Task: estimate the SevenNet-0 (machine-learned potential) result for Zn3CuS4 [P-43m, no. 215] (+1% [111] uniaxial strain).
Answer: volume 19.9 A^3/atom

Task: estimate the MACE-MPA-0 (machine-learned potential) result for MgCu4P2 [P4_2/mnm, no. 136].
Answer: elastic stiffness constant C44 35.15 GPa, Poisson's ratio from the Hill-averaged bulk and shear moduli 0.355, polycrystalline longitudinal sound velocity 5.037 km s⁻¹, polycrystalline transverse sound velocity 2.385 km s⁻¹ and Debye temperature from elastic wave velocities 332.9 K

Q: What does DFT-PBEsol give for TaIr3Mg2 [P4/mmm] (at 5 GPa)?
A: The DOS within ~0.2 eV of E_F is 0.379 states/eV per atom, the elastic stiffness constant C11 is 203.1 GPa, the elastic stiffness constant C12 is 227.8 GPa, the elastic stiffness constant C13 is 156.2 GPa, the elastic stiffness constant C33 is 309.6 GPa and the elastic stiffness constant C44 is 106.6 GPa.

Task: estimate the r2SCAN+D3(BJ) result for silicon tetrafluoride [C2/c, no. 15].
Answer: effective mass of electrons 0.62 m0

Q: What does vdW-DF-cx give for Ba2MnB2O6 [C2/m, no. 12] (alternating spin-up and spin-down (010) planes)?
A: The theoretical band gap E_g is 2.01 eV.

Q: What does DFT-HSE06 give for MgPb4SSe4 [I4/m, no. 87] (at 3 GPa)?
A: The theoretical minimum direct band gap is 1.370 eV and the directionally averaged hole effective mass (harmonic mean) is 0.189 m0.

Task: estimate the DFT-HSE06 result for MgLa2SiO6 [R-3, no. 148] (under biaxial strain of -2.4% in the (0001) plane).
Answer: volume 10.6 A^3/atom

Q: What does MACE-MPA-0 (machine-learned potential) give for cubic Laves phase LaNi2?
A: The volume is 16.6 A^3/atom.
Measurements on it find a volume of 15.86 Å³/atom (diffraction).

Task: estimate the HSE06+D3 result for ZrSnPtSe6 [P3m1, no. 156].
Answer: volume 24.5 A^3/atom

Task: estimate the DFT-HSE06 result for Ni12In3Sn [P4/mmm, no. 123].
Answer: theoretical band gap E_g 0.00 eV

Task: estimate the HISS result for Ag3Cu5 [Cm, no. 8].
Answer: theoretical band gap E_g 0.00 eV

Q: What does DFT-r2SCAN give for Rh4NiAuZn6 [I4/mmm, no. 139]?
A: The density is 10.90 g/cm3, the average nearest-neighbor distance ⟨d_NN⟩ is 2.575 Å, the unit-cell edge length a is 4.264 Å, the lattice parameter c is 17.76 Å and the average nearest-neighbor distance at the 8-coordinate Au site is 2.623 Å.

Q: What does DFT-HSE06 give for In2Ga3P5 [Imm2] (-0.8% biaxial strain in the (100) plane)?
A: The maximum first-shell bond length around gallium is 2.405 Å and the lattice strain Δd/d_0 of the (100) planes is 0.485 %.

Q: What does PET-OMat-S (machine-learned potential) give for V5MnFe4 [P4/mmm]?
A: The formation energy per atom is -0.16 eV atom⁻¹.

Q: What does WC give for MnCu4ZnGaSn [P4/mmm, no. 123]?
A: The magnetization M is 0.47 Bohr magnetons per atom.

Task: estimate the DFT-HSE06 result for Cs2H2Te [C2/c, no. 15] (under biaxial strain of -1% in the (010) plane).
Answer: effective mass of electrons 0.56 m0